## In5B2AlP8 (Pm)
PET-OMAD-S (machine-learned potential) results
volume: 20.8 Å³ per atom

## β-zirconium diiodide
rev-vdW-DF2 results
volume: 31.8 Å³ per atom
measured: volume 31.73 Å³/atom (diffraction)

## magnesium tetrahydroaluminate (MgAl₂H₈) (P3̄m1)
PBE+D3(BJ) results
volume: 12.0 Å³ per atom

## vanadium ruthenium cobalt silicide (V₃RuCo₂Si₃) (Imm2)
MACE-MPA-0 (machine-learned potential) results
volume: 14.4 Å³ per atom

## Al₂ZnO₄ spinel (Fd3̄m)
DFT-PBE results
volume: 9.8 Å³ per atom
measured: volume 9.44 Å³/atom (diffraction)

## HgZnSe2 (P3m1)
Stillinger-Weber (force field) results
volume: 25.3 Å³ per atom

## BiNbS₂Se₂ (Pm)
PET-OMat-S+D3(BJ) (machine-learned potential) results
volume: 24.5 Å³ per atom

## Cd₃Zn₃TeS₂Se₃ (P31m)
Stillinger-Weber (force field) results
volume: 25.1 Å³ per atom

## Ca4Hf3ZrTe12 (P-1)
DFT-PBEsol results
volume: 29.7 Å³ per atom

## Cd5S3SeTe (R3m)
Stillinger-Weber (force field) results
volume: 27.0 Å³ per atom

## Zn₂SnSiN₄ (Pc)
PET-OMat-S (machine-learned potential) results
volume: 12.2 Å³ per atom

## fcc palladium
DFT-PBEsol results
volume: 14.5 Å³ per atom
measured: volume 14.71 Å³/atom (diffraction)

## Ru2CoSn (Fm-3m)
SevenNet-l3i5 (machine-learned potential) results
volume: 14.7 Å³ per atom

## silver indium telluride chalcopyrite
DFT-PBEsol results
volume: 33.0 Å³ per atom
measured: volume 33.02 Å³/atom (diffraction)

## intermetallic InAl₆ (C2/m)
DFT-PBEsol results
volume: 17.6 Å³ per atom

## monoclinic arsenic(III) telluride
SevenNet-l3i5+D3(BJ) (machine-learned potential) results
volume: 27.5 Å³ per atom
measured: volume 28.45 Å³/atom (diffraction)

## Sn₂S₃Se (Cm)
rev-vdW-DF2 results
volume: 23.9 Å³ per atom

## indium gallium telluride (In₃GaTe₄) (Pm)
r²SCAN+D3(BJ) results
volume: 34.5 Å³ per atom

## wurtzite indium(III) nitride (P6₃mc)
MACE-MPA-0 (machine-learned potential) results
volume: 16.2 Å³ per atom
measured: volume 15.39 Å³/atom (diffraction)

## silver bismuth molybdenum oxide (AgBiMo₂O₈) (I4̄)
PBEsol+U results
volume: 13.3 Å³ per atom

## intermetallic Fe₃CoNi₄ (Pm)
DFT-PBEsol results
volume: 10.7 Å³ per atom

## hafnium zirconium tin sulfide (HfZrSn₂S₈) (Pm)
r²SCAN+D3(BJ) results
volume: 22.9 Å³ per atom

## CuAu-type InGaP₂
GFN1-xTB (tight binding) results
volume: 24.1 Å³ per atom

## Bi₂Sb₄Se₃Te₆ (C2/m)
PET-OMat-S+D3(BJ) (machine-learned potential) results
volume: 30.7 Å³ per atom